{"formula": "CaSn(BO3)2", "sg": "R-3", "xc": "hybrid DFT (HSE06)", "HSE06 minimum same-k energy spacing from the lowest conduction band to the next near the conduction band minimum (up to 5 eV) [eV]": 2.70}
{"formula": "CuTa3O8", "sg": "P21/c", "xc": "DFT (r2SCAN)", "high-frequency dielectric constant ε_∞ (r2SCAN)": 6.71}
{"formula": "Zr2ZnAs", "sg": "P21/m", "case": "(012) surface", "xc": "DFT (r2SCAN)", "vacuum work function [eV]": 4.0}
{"formula": "Cd4TeS3", "sg": "R3m", "xc": "HSE06+D3", "computed minimum direct energy gap [eV]": 0.71, "computed band gap with SOC [eV]": 0.40, "D_calc [g/cm3]": 5.27, "energy above the lowest-energy combination of other phases [meV per atom]": 37}
{"formula": "Sr2Pt3In4", "sg": "P-62m", "xc": "DFT (r2SCAN)", "E_form [eV per atom]": -0.8}
{"formula": "HoVO4", "sg": "I41/amd", "xc": "DFT (r2SCAN)", "bulk modulus B_0 [GPa]": 148, "observed": "bulk modulus = 143 GPa (powder, high-pressure X-ray diffraction in argon)"}
{"formula": "fluorite-type PtGa2", "xc": "DFT (r2SCAN)", "minimum anti-site pair energy [eV]": 1.85}
{"formula": "antifluorite Na2S", "sg": "Fm-3m", "xc": "DFT (r2SCAN)", "cell volume per atom [Å³/atom]": 23, "observed": "volume = 23.39 Å³/atom (diffraction)"}
{"formula": "HfTi5C5", "sg": "C2/m", "case": "Ga as a dilute alloying solute", "xc": "DFT (r2SCAN)", "gallium heat of solution [eV]": 1.71, "solution enthalpy ΔH_sol of Ga at the solid solubility limit [eV]": 2.76, "ΔV_rel(Ga) [Å³]": 12.7}
{"formula": "Zr2Ti3Ge4", "sg": "Pnma", "case": "(100) surface plane", "xc": "DFT (r2SCAN)", "specific surface energy [J/m²]": 2.0}
{"formula": "Ga3AlN4", "sg": "Pm", "case": "Na at the Al position", "xc": "the study of a defect (r²SCAN, against HSE06's band edges, with one trapped carrier's self-interaction removed)", "defect formation energy at mid-gap under the most favorable growth conditions [eV]": 4.12}
{"formula": "Rb2CN2", "sg": "C2/m", "xc": "the study of doping limits (r²SCAN, against HSE06's band edges)", "E_C − E_F at the n-type doping limit [eV]": 0.813, "p-type pinning energy relative to the VBM [eV]": 1.31}